| formula | symmetry | case | functional | average volume per atom [Å³ per atom] | experiment |
|---|---|---|---|---|---|
| tetragonal Bi₃₁CoO₃₂Se₁₆ | No. 99 | - | r2SCAN meta-GGA | 18.6 | - |
| orthorhombic Mg₂HfIn₃ intermetallic | No. 65 | - | r2SCAN meta-GGA | 21.5 | - |
| monoclinic bismuth indium sulfide BiIn₃S₄ | No. 9 | - | r2SCAN+rVV10 | 25.4 | - |
| Y3Ni4Ge4 | Immm | - | r2SCAN meta-GGA | 17.4 | - |
| rock-salt MnO | Fm-3m | - | r2SCAN+U | 10.9 | volume = 11.02 Å³/atom (diffraction) |
| rhombohedral BiSb₂Te₄ | No. 166 | - | r2SCAN+D4 | 33.0 | - |
| stibnite Sb₂S₃ | - | - | r2SCAN+rVV10 | 24.7 | volume = 24.16 Å³/atom (diffraction) |
| orthorhombic hafnium sulfide Hf₃S | No. 63 | - | r2SCAN meta-GGA | 18.7 | - |
| bixbyite In₂O₃ | - | - | r2SCAN meta-GGA | 13.1 | volume = 12.94 Å³/atom (diffraction) |
| monoclinic K₂TeBr₂Cl₄ | No. 14 | - | r2SCAN+rVV10 | 30.0 | - |
| orthorhombic CaCl₂ | No. 58 | - | r2SCAN meta-GGA | 28.1 | volume = 28.09 Å³/atom (diffraction) |
| monoclinic cesium lithium zinc oxide CsLiZn₃O₄ | No. 8 | - | HSE06 hybrid DFT | 13.3 | - |
| cubic europium oxide EuO | No. 225 | - | r2SCAN+rVV10 | 15.8 | volume = 17.01 Å³/atom (diffraction) |
| monoclinic Sc₄CNS₂ | No. 10 | - | r2SCAN+rVV10 | 14.6 | - |
| tetragonal magnesium silicide Mg₃Si₂ | No. 127 | - | r2SCAN meta-GGA | 19.0 | - |
| SrCa3Cu | P21/m | - | r2SCAN meta-GGA | 38.8 | - |
| hexagonal copper zinc sulfide Cu₂ZnS₃ | No. 194 | without spin polarization | r2SCAN meta-GGA | 17.6 | - |
| monoclinic Sc₅CO₅ | No. 12 | - | r2SCAN meta-GGA | 11.9 | - |
| V2SiO5 | P-1 | - | r2SCAN meta-GGA | 10.3 | - |
| Bi5Ru2O12 | C2/m | - | r2SCAN meta-GGA | 14.4 | - |
| orthorhombic zirconium iron silicide ZrFeSi | No. 62 | without spin polarization | r2SCAN meta-GGA | 14.7 | - |
| ScInS3 | C2/m | - | r2SCAN+rVV10 | 21.7 | - |
| rhombohedral Rb₂Pd₂Hg intermetallic | No. 166 | - | r2SCAN+rVV10 | 38.8 | - |
| cubic yttrium gallium oxide Y₃Ga₅O₁₂ | No. 230 | - | DFT (PBEsol) | 11.5 | volume = 11.55 Å³/atom (diffraction) |
| orthorhombic barium antimonide Ba₃Sb₄ | No. 43 | - | r2SCAN+rVV10 | 39.6 | - |
| tetragonal thulium rhodium silicide Tm₅Rh₄Si₁₀ | No. 127 | - | r2SCAN meta-GGA | 17.2 | - |
| cubic NaAsF₆ | No. 225 | - | r2SCAN+rVV10 | 15.7 | - |
| cubic erbium titanium oxide Er₂Ti₂O₇ | No. 227 | - | r2SCAN meta-GGA | 11.5 | - |
| orthorhombic calcium rhodium arsenide CaRhAs₂ | No. 62 | - | r2SCAN meta-GGA | 20.3 | - |
| MgZn2N2 | P-3m1 | - | r2SCAN meta-GGA | 10.9 | - |
| tetragonal bismuth zinc oxide Bi₂ZnO₆ | No. 136 | - | r2SCAN meta-GGA | 12.8 | - |
| rhombohedral lithium lutetium oxide Li₃LuO₃ | No. 148 | - | HSE06 hybrid DFT | 10.5 | - |